How well do first-principles methods describe white tin (Sn)?

Volume
- measured: 27.06 Å³/atom (298 K, diffraction)
- calculated, PBEsol+D3(BJ): 25.57 Å³/atom
- calculated, HSE: 27.34 Å³/atom
- calculated, r²SCAN+D3(BJ)-ATM: 27.13 Å³/atom
- calculated, r²SCAN: 27.58 Å³/atom
- calculated, WC: 27.53 Å³/atom
- calculated, SCAN: 27.45 Å³/atom
- calculated, r²SCAN+rVV10: 27.13 Å³/atom
- calculated, LDA: 26.05 Å³/atom
- calculated, GGA-PBEsol: 26.86 Å³/atom
- calculated, SevenNet-0 (machine-learned potential): 28.81 Å³/atom
- calculated, rev-vdW-DF2: 29.57 Å³/atom
- calculated, PBE+D3(BJ): 27.15 Å³/atom
- calculated, HSE12s: 27.31 Å³/atom
- calculated, GGA-PBE: 28.38 Å³/atom

C33
- measured: 87 GPa (β (bct))
- measured: 88 GPa (β (white tin), tetragonal, single crystal, 301 K, adiabatic)
- calculated, LDA: 93.82 GPa
- calculated, PET-OMAD-S (machine-learned potential): 103.7 GPa
- calculated, MACE-MPA-0 (machine-learned potential): 80.26 GPa
- calculated, GGA-PBEsol: 96.4 GPa
- calculated, r²SCAN: 90.76 GPa

C44
- measured: 21.9 GPa (tetragonal, single crystal, 288 K, adiabatic)
- calculated, MACE-MPA-0 (machine-learned potential): 6.83 GPa
- calculated, PET-OMAD-S (machine-learned potential): 17.01 GPa
- calculated, LDA: 26.43 GPa
- calculated, GGA-PBEsol: 22.07 GPa
- calculated, r²SCAN: 26.45 GPa